DFT results

Q: What does OFR2 give for SnGe5 (#44)?
A: The cell volume per atom is 24.4 A^3/atom.

Q: What does r2SCAN give for Ba2N2Br (#15)?
A: The cell volume per atom is 25.0 A^3/atom.

Q: What does r2SCAN give for VZrCN (#160)?
A: The cell volume per atom is 10.6 A^3/atom.

Task: estimate the r2SCAN result for Ca6Se3O2 (C2/m) (-0.5% biaxial strain in the (001) plane).
Answer: maximum first-shell bond length around selenium 2.914 Å and ε_⊥ (normal to the (001) plane) 0.285 %

Q: What does rVV10 give for Sb6S3Se2Te4 (#8) (under 1.5 GPa pressure)?
A: The unit-cell parameter a is 21.59 Å, the b-axis lattice constant is 4.154 Å, the c-axis length is 10.08 Å, the density is 5.689 g/cm³, the mean distance to the closest neighbouring atom is 2.851 Å and the shortest center-to-vertex distance in the Te coordination polyhedron is 2.985 Å.

Task: estimate the AM05 result for AgMn2GaSe4 (I-42m) (remark: not the ground state; doubtful: it includes the strain energy of another functional's geometry).
Answer: formation energy -0.32 eV/atom

Task: estimate the GFN1-xTB (tight binding) result for WMo2S5Te (#156) (ε_biax = +1% in the (0001) plane, all other strains zero) (remark: doubtful: it relaxed to a cell whose proportions differ from the given one's by over 8%).
Answer: calculated direct band gap 0.557 eV

Task: estimate the PBEsol result for Ga2Al2As3Sb (#35).
Answer: hole effective mass (harmonic mean over directions) 0.122 m0, Voigt–Reuss–Hill shear modulus 37.46 GPa, modulus of elasticity (Hill average) 94.28 GPa, ν (Hill average) 0.259 and empirically predicted hardness H_V 5.656 GPa

Q: What does rVV10 give for ScAsS4 (#2)?
A: The formation energy is -0.87 eV/atom.

Task: estimate the PBEsol result for TaWMo2 (#12).
Answer: frequency of the lowest Γ-point optical mode (negative values denote imaginary frequencies) 133.5 cm-1, total EPC strength λ 0.207 and electron mean free path (EMFP) at 300 K 23.21 nm

Q: What does SCAN give for Ti4In3 (#191)?
A: The formation energy is -0.14 eV/atom.

Task: estimate the rev-vdW-DF2 result for Ga5AsSb4 (I-4m2) (remark: doubtful: it includes the strain energy of another functional's geometry).
Answer: formation energy -0.15 eV/atom

Q: What does PBEsol give for Li4Se3S (P3m1) (+5.4% shear strain between [0001] and [11-20])?
A: The frequency of the lowest Γ-point optical mode (negative values denote imaginary frequencies) is 18.31 cm-1.

Task: estimate the LDA result for Y2LuF3Br6 (#12).
Answer: calculated energy gap 3.35 eV

Task: estimate the HSE06 result for MgPd2Sb (Fm-3m).
Answer: calculated energy gap 0.00 eV

Q: What does MACE-MPA-0 (machine-learned potential) give for NaNCO (#160)?
A: The cell volume per atom is 15.0 A^3/atom.
Experimentally, it has a volume of 13.93 Å³/atom (diffraction).

Task: estimate the PBEsol result for CsKPdH2 (#107) (remark: without LO-TO splitting).
Answer: highest optical phonon frequency at Γ 1716 cm-1

Q: What does rev-vdW-DF2 give for Cu2ZnSnSe2S2 (#35)?
A: The density of states N(E) averaged over approximately E_F ± 0.4 eV is 0.214 states/eV per atom and the excess enthalpy over a mechanical mixture of P-42m Cu2ZnSnS4 and P-42m Cu2ZnSnSe4 is 6.408 meV/atom.

Q: What does optPBE-vdW give for Mg3ZnSe4 (Amm2)?
A: The cell volume per atom is 27.3 A^3/atom.

Task: estimate the PET-OMat-S (machine-learned potential) result for Zn2Hg2SeTe3 (#25).
Answer: Voigt–Reuss–Hill shear modulus 17.33 GPa, modulus of elasticity (Hill average) 45.32 GPa, highest Γ-point phonon frequency of the simulation cell 166.4 cm-1, ν (Hill average) 0.307, v_L (polycrystal) 3.086 km s⁻¹ and polycrystalline shear wave velocity 1.627 km s⁻¹

Task: estimate the LDA result for AlGaSe2 (#8) (keeping the AlGaTe2 lattice).
Answer: calculated direct band gap 0.900 eV

Task: estimate the PBEsol+D3(BJ) result for LiAuTe (#186).
Answer: formation energy -0.46 eV/atom

Task: estimate the r2SCAN+D4 result for AgAuZnCl4 (#82).
Answer: calculated energy gap 1.79 eV

Task: estimate the HSE12s result for ZrIrLiAl (#216) (keeping the ZrIrCuAl lattice).
Answer: calculated energy gap 0.00 eV